Calculated properties

Experiment gives unstrained PbSe (Fm-3m) a volume of 28.45 Å³/atom (120 K, diffraction).
Task: estimate the GFN1-xTB (tight binding) result for rock-salt PbSe (Fm-3m) (+1% biaxial strain in the (111) plane).
Answer: volume 26.2 Å3/atom

Task: estimate the PBE result for trigonal Al3 Ga2 In1 N6 (#156) (biaxial ε_∥ = -1.6%, (10-10) plane).
Answer: total energy per atom referenced to zero strain 6.850 meV atom⁻¹ and direction-averaged in-plane stress σ_ip (positive for tension) -5.865 GPa

Q: What does PBE give for Rb4PtPdF12 (R-3m) (-2.4% biaxial strain in the (0001) plane)?
A: The calculated band gap is 1.54 eV.

Task: estimate the PBEsol result for monoclinic Ge4 Mo1 Ti2 Zr1 (#12).
Answer: electronic density of states near the Fermi level (within about 0.2 eV) 0.546 states/eV per atom

Task: estimate the rev-vdW-DF2 result for trigonal ordered ZrS1.5Se0.5 (#156).
Answer: volume 23.4 Å3/atom

Task: estimate the LDA result for monoclinic ordered Zr0.6Ti0.4O2 (#12) (remark: doubtful).
Answer: average electron effective mass 2.27 mₑ

Q: What does PBEsol give for NaGaSe2 (I4/mcm)?
A: The average electron effective mass is 0.32 mₑ.

Task: estimate the PET-OMat-S (machine-learned potential) result for trigonal Al1 Cu1 Ni2 (#156) (remark: without LO-TO splitting).
Answer: ω_max(Γ) 322 cm⁻¹

Experimentally, SiC (6H, P63mc) has a hole mass of 1 m_e (p-type, Hall measurements).
Q: What does GFN1-xTB (tight binding) give for 6H-SiC (biaxial ε_∥ = +1.2%, (11-20) plane)?
A: The hole effective mass (harmonic mean over directions) is 1.032 mₑ.

In the lab, unstrained Mo1 P2 (orthorhombic Cmc21) shows a band gap of 0 eV (metallic, no gap).
Task: estimate the PBEsol result for monoclinic Mo1 P2 (#12) (uniaxial ε_[010] = +2%, ε_⊥ = 0).
Answer: calculated band gap 0.00 eV

Task: estimate the r²SCAN+rVV10 result for trigonal Pt1 Se4 W1 (#156).
Answer: mass density 8.854 g/cm^3, average nearest-neighbor distance 2.526 Å, a 3.543 Å, cell length c 11.99 Å and avg. NN distance at the Pt site (6 neighbors) 2.482 Å

Task: estimate the PBE result for rhombohedral Ag1 F2 H1 (#166) (remark: doubtful).
Answer: total (electronic + ionic) dielectric constant 8.0

Q: What does PET-OMat-S (machine-learned potential) give for tetragonal As1 Ba1 Fe2 P1 (#107) (+1.2% [110] uniaxial strain)?
A: The volume is 19.3 Å3/atom.

Q: What does PBE give for EuMnO2 (R-3m) (-1% biaxial strain in the (0001) plane) (remark: not the ground state)?
A: The magnetic moment per atom is 2.87 μ_B/atom.

Task: estimate the SevenNet-0 (machine-learned potential) result for NbW2Mo (P2/m) (-1% biaxial strain in the (001) plane).
Answer: volume 16.5 Å3/atom

Q: What does PBEsol give for cubic Ag2 Ge1 Li1 (#225)?
A: The second-order elastic constant C44 is 55.63 GPa, the Drude plasma energy ħω_p averaged over directions is 6.653 eV, the direction-averaged ρλ is 11.63 10⁻¹⁶ Ω m² and the Hill-averaged Poisson ratio is 0.349.

Task: estimate the PBE result for a two-dimensional crystal of ordered W0.5Mo0.5S2.
Answer: calculated band gap 1.72 eV

Task: estimate the r2SCAN result for monoclinic Co1 Fe1 O6 Y2 (#14).
Answer: largest single-site spin moment (m_max) 3.990 μB

Task: estimate the PBE+D3(BJ) result for monoclinic Cs1 Lu1 O8 S2 (#12) (remark: without LO-TO splitting).
Answer: ω_max(Γ) 1244 cm⁻¹

Q: What does r2SCAN give for tetragonal Ge3 Si3 V1 W2 (#107)?
A: The E_f is -0.12 eV per atom.

When Ga1 P1 (F-43m) is measured, the electron mass is 0.25 m_e (n-type, cyclotron mass, B along [100], pulsed-field cyclotron resonance).
Q: What does r²SCAN+D3(BJ) give for rhombohedral Ga1 P1 (#166) (P = 12 GPa)?
A: The average electron effective mass is 0.28 mₑ.

Task: estimate the PET-OMat-S (machine-learned potential) result for PbSiGe2 (Pm) (P1 order with 67% unlike pairs).
Answer: polycrystalline transverse sound velocity 2.032 km s⁻¹ and Debye temperature Θ_D from the average sound velocity 224.4 K

Q: What does MS2 give for trigonal Hg4 Mg2 S5 Se1 (#156) (remark: doubtful: it includes the strain energy of another functional's geometry)?
A: The E_f is -0.56 eV per atom.

Q: What does PBEsol give for trigonal Al3 As1 Sb2 (#156) (biaxial ε_∥ = -3%, (10-10) plane) (remark: doubtful: the gap is so narrow that the bands may be inverted)?
A: The hole effective mass (harmonic mean over directions) is 0.190 mₑ.

Q: What does HSE06 give for monoclinic Ge3 N8 Si2 Sn1 (#6)?
A: The calculated band gap is 3.69 eV.

Task: estimate the PBEsol result for monoclinic ordered Ga1.5Al0.5O3 (#8) (-1% [001] uniaxial strain).
Answer: longest Ga bond length in the first coordination shell 2.065 Å and average Poisson strain 0.331 %

Q: What does PET-OMat-S (machine-learned potential) give for hexagonal Ba1 Cl6 Sr2 (#174) (biaxial ε_∥ = -1.5%, (0001) plane)?
A: The volume is 27.0 Å3/atom.

Q: What does revTPSS give for tetragonal Mg1 O2 (#136)?
A: The electronic density of states near the Fermi level (within about 0.2 eV) is 1.562 states/eV per atom.

Task: estimate the AM05 result for ZnCd3Se4 (P-43m).
Answer: E_f -0.54 eV per atom

Experiment gives unstrained ScN (rock-salt, Fm-3m) a smallest direct gap of 2.1 eV.
Task: estimate the HSE06 result for rocksalt ScN (#225) (biaxial ε_∥ = +2%, (001) plane).
Answer: calculated min. direct gap 2.020 eV

Task: estimate the PBEsol result for Hf2ZrCr2N5 (R3m) (+0.5% biaxial strain in the (0001) plane).
Answer: a 3.132 Å, cell length c 36.61 Å, mass density 9.968 g/cm^3, average nearest-neighbor distance 2.154 Å, shortest Zr–neighbor distance in the first coordination shell 2.239 Å and longest Zr bond length in the first coordination shell 2.275 Å

Q: What does PET-OMat-S (machine-learned potential) give for GaAl4N5 (R3m)?
A: The bulk modulus B is 186 GPa.